Computed values

Calculations on AuCuSnBi (space group P3m1, No. 156) with PBEsol yield an E_form of -0.07 eV atom⁻¹.

Calculations on SiIn (space group I-4m2) with r2SCAN (remark: doubtful: it includes the strain energy of another functional's geometry) yield an E_form of 0.46 eV atom⁻¹.

Calculations on Zn6Bi3As (space group R-3m, No. 166) with r2SCAN+D4 yield an electronic density of states near the Fermi level (within about 0.2 eV) of 0.281 states/eV per atom.

With LDA, we obtain for zirconium diboride (space group P6/mmm, No. 191) (lattice fixed to that of TaB2) an electronic density of states near the Fermi level (within about 0.2 eV) of 0.099 states/eV per atom.

With PBE, we obtain for Ag2Pb (space group P6/mmm, No. 191) a calculated electronic band gap of 0.00 eV.

With rev-vdW-DF2, we obtain for ordered Hf0.75Zr0.25Se2 (space group C2/m, No. 12) (atomic ordering with C2/m symmetry) a calculated electronic band gap of 0.39 eV.

With optB88-vdW, we obtain for ordered Sb2Se1.5S1.5 (space group Pmn21, No. 31) a calculated electronic band gap of 0.92 eV. When Sb2Se1.5S1.5 (alloy, Pnma) is measured, the band gap is 1.33 eV (nanostructure, optical absorption).

With RPBE, we obtain for Co2Ni2PtSi3 (space group Pm, No. 6) an electronic density of states near the Fermi level (within about 0.2 eV) of 0.696 states/eV per atom, a spin polarization near the Fermi level of -22.03 % and a largest single-site spin moment (m_max) of 0.990 μ_B.

Calculations on YSi2VO8 (space group I-4m2, No. 119) with PBEsol0 yield a calculated electronic band gap of 2.78 eV.

Calculations on InBSb2 (space group P-4m2) (-1.5% uniaxial strain along [001]) with r2SCAN yield a ΔE vs. the undeformed cell of 1.589 meV per atom and an axial stress under uniaxial loading (tensile positive) of -1.278 GPa.

Calculations on BaMnSb2 (space group I4/mmm, No. 139) with PBEsol (remark: not the ground state) yield a magnetic moment per atom of 0.91 μ_B/atom.

Calculations on Pb3Ge2Te5 (space group R-3m, No. 166) (+2% biaxial strain parallel to (10-10), zero out-of-plane strain) with PBEsol yield a mean nearest-neighbour distance of 3.092 Å, a minimum first-shell coordination distance d_min of Pb of 3.216 Å and a distance from lead to the furthest atom in its first coordination sphere of 3.264 Å.

Calculations on ordered Mg0.5Zn0.5O (space group P3m1, No. 156) with rigid-ion Morse (force field) yield a G_VRH of 34.33 GPa, a polycrystalline Young's modulus (Hill) of 94.87 GPa and a relative energy vs. the Cm polymorph of 1.09 meV per atom.

Calculations on ordered Mg0.375Zn0.625O (space group Pm, No. 6) (Pm chemical order, 46% hetero-pairs) with r2SCAN (remark: doubtful: it includes the strain energy of another functional's geometry) yield an E_form of -2.13 eV atom⁻¹.

Calculations on In2GaAlS6 (space group P-6m2, No. 187) with PBE+D3 yield an E_form of -0.73 eV atom⁻¹.

Calculations on iridium (space group Im-3m, No. 229) with PBEsol (remark: doubtful) yield a magnetic moment per atom of 0.47 μ_B/atom.

Calculations on In2AlGaP3As (space group Pmm2) with SevenNet-0+D3(BJ) (machine-learned potential) yield an average volume per atom of 23.3 A^3/atom.

Calculations on C15 ZrMo2 (-1.6% [110] uniaxial strain) with r2SCAN+rVV10 yield an electronic density of states near the Fermi level (within about 0.2 eV) of 0.508 states/eV per atom.

Calculations on ZrSi2O6 (space group C2, No. 5) with PBE yield an average volume per atom of 16.4 A^3/atom.

With PBEsol, we obtain for KScZr2O6 (space group Amm2) an electron effective mass m* of 1.45 mₑ.

With PBEsol, we obtain for PtPdSi2 (space group P21/m, No. 11) (-1.5% [100] uniaxial strain) an electronic density of states near the Fermi level (within about 0.2 eV) of 0.235 states/eV per atom, a ΔE vs. the undeformed cell of 2.360 meV per atom and an axial stress under uniaxial loading (tensile positive) of -3.150 GPa.

With PBE, we obtain for Ni2AuIn3 (space group Cccm, No. 66) (7.5 GPa) an average volume per atom of 18.5 A^3/atom.

With RPBE, we obtain for SiSn (space group Pm-3m) (remark: doubtful: it includes the strain energy of another functional's geometry) a relative energy vs. the P-3m1 polymorph of 316.0 meV per atom.

Calculations on orthorhombic sodium tetrafluoroborate (+1% biaxial strain parallel to (100), zero out-of-plane strain) with PBEsol yield a calculated electronic band gap of 7.91 eV.